Task: estimate the CHGNet 0.3.0 (machine-learned potential) result for hexagonal diamond Si (P63/mmc) (+1.2% uniaxial strain along [1-100]).
Answer: lowest Γ-point phonon frequency excluding acoustic modes (imaginary reported as negative) 147.4 cm^-1

Task: estimate the Tersoff (force field) result for monoclinic ordered Ge0.4375Si0.5625 (Pm, no. 6) (-2.4% biaxial strain in the (010) plane).
Answer: elastic strain energy 15.20 meV atom⁻¹ and mean in-plane stress (negative in compression) -4.983 GPa

Q: What does PBE+D3(BJ) give for InGaS2 (P-6m2)?
A: The lowest Γ-point phonon frequency excluding acoustic modes (imaginary reported as negative) is 27.24 cm^-1.

Task: estimate the GW (G₀W₀@PBE) result for MgPbSSe (R3m).
Answer: calculated min. direct gap 1.720 eV

Experimentally, unstrained SiC (2H (wurtzite), P63mc) has a = 3.08, c = 5.05 Å. Experimentally, unstrained SiC (2H wurtzite, P63mc) has a density of 3.2 g/cm³ (single crystal, X-ray density, X-ray diffraction).
Task: estimate the DFT (PBE) result for wurtzite carborundum (-1% uniaxial strain along [0001]).
Answer: a 3.094 angstrom, cell parameter along the c axis 5.023 angstrom, theoretical density 3.197 g cm⁻³, average nearest-neighbor distance 1.890 angstrom, shortest C nearest-neighbour distance 1.890 angstrom and distance from C to its farthest first-shell neighbor 1.894 angstrom

Q: What does DFT (PBE) give for a sheet of ReSSe?
A: The total density of states (TDOS) at EF is 0.749 states/eV per atom.

Q: What does PET-OMat-S (machine-learned potential) give for trigonal Nb5HfC3Ge3 (P3m1, no. 156)?
A: The E_form is 0.17 eV atom⁻¹.

Q: What does PET-OMat-S (machine-learned potential) give for Ti4CN3 (Pm-3m) (-1% uniaxial strain along [110])?
A: The elastic strain energy is 1.282 meV atom⁻¹ and the uniaxial stress σ (positive in tension) is -4.233 GPa.

Q: What does DFT (PBEsol) give for tetragonal ZnCaO2 (P-4m2, no. 115) (+0.75% biaxial strain in the (001) plane)?
A: The average volume per atom is 12.9 Å^3/atom.

Task: estimate the DFT (PBE) result for tetragonal RuTiBa2O6 (P4/mmm, no. 123) (at 6 GPa).
Answer: a 3.975 angstrom, cell parameter along the c axis 8.020 angstrom, theoretical density 6.809 g cm⁻³, average nearest-neighbor distance 2.148 angstrom, shortest Ba nearest-neighbour distance 2.811 angstrom and distance from Ba to its farthest first-shell neighbor 2.833 angstrom

Task: estimate the DFT (PBEsol) result for rhombohedral ordered RuGe0.25Si0.75 (R3, no. 146) (+3% uniaxial strain along [0001]).
Answer: a 6.610 angstrom, cell parameter along the c axis 8.502 angstrom, theoretical density 8.688 g cm⁻³, average nearest-neighbor distance 2.396 angstrom, shortest Ge nearest-neighbour distance 2.468 angstrom and distance from Ge to its farthest first-shell neighbor 2.969 angstrom

Experimentally, InP0.6As0.4 (alloy, F-43m) has a band gap of 0.93 eV (film, 4 K, photoluminescence).
Q: What does DFT (PBEsol) give for rhombohedral ordered InP0.6As0.4 (R3m, no. 160) (at 3 GPa)?
A: The calculated bandgap energy is 0.29 eV.